Simulation summary

Within DFT-r2SCAN, NbN (niobium nitride) (I41md, No. 109) is found to have a Raman shift of the strongest line of 529 cm⁻¹, a percentage contribution of the strongest mode to the total integrated Raman intensity of 57, an absolute Raman efficiency of the dominant peak of 4800 ×10⁻⁹ per cm per sr, a total Raman efficiency S_tot of 8400 ×10⁻⁹ per cm per sr and an orientationally averaged clamped-ion permittivity of 22.20.

Within r2SCAN+U, TmCrTeO6 (P-31c, No. 163) (remark: without LO-TO splitting) is found to have a top zone-centre optical mode of 749 cm⁻¹.

Within DFT-r2SCAN, AgZn3(CO3)4 (C2, No. 5) (absolute temperature 300 K) is found to have a κL of 2.3 W/(m K), a monoisotopic lattice thermal conductivity of 2.3 W/(m K), a phonon thermal conductivity κph in grains of size 100 nm of 1.8 W/(m K), a lattice thermal diffusivity αL of 0.89 mm²/s, a CV per unit volume of 2.61 MJ/(m³ K) and a Cv-weighted anharmonic phonon linewidth as % of frequency of 3.6.

Within r2SCAN with spin–orbit coupling, n-type carriers in YBi2O4Br (P4/mmm, No. 123) is found to have a thermopower at 300 K for a doping level of 1e+18 cm⁻³ of -344 μV/K, a thermopower at 300 K for a doping level of 1e+19 cm⁻³ of -161 μV/K and a thermopower at 300 K for a doping level of 1e+20 cm⁻³ of -46 μV/K.

YAgTe2 (P-421m, No. 113) was studied in r2SCAN and r2SCAN+rVV10, where its εs equals 17.2.

Within HSE06 with spin–orbit coupling, holes in Zn3Te2Se (Cc, No. 9) is found to have a (PF/τ)_max (300 K) of 6.0 ×10¹⁰ W/(m K² s), a (PF/τ)_max (600 K) of 17 ×10¹⁰ W/(m K² s) and a (PF/τ)_max (900 K) of 31 ×10¹⁰ W/(m K² s).

In experiments on Na2CuP2O7 (C2/c), the volume is 12.77 Å³/atom (diffraction). β-Na2CuP2O7 was studied in DFT-r2SCAN, where its V/N equals 12.7 Å3/atom.

KBrF4 (potassium tetrafluorobromate) (I4/mcm, No. 140) was studied in DFT-HSE06, where its high-frequency dielectric constant ε∞ equals 2.23, its index of refraction (n) equals 1.49, its double refraction equals 0.094, its optical reflectivity at photon energies below Eg equals 0.039 and its electronic polarizability αe equals 7.29 Å³ per formula unit.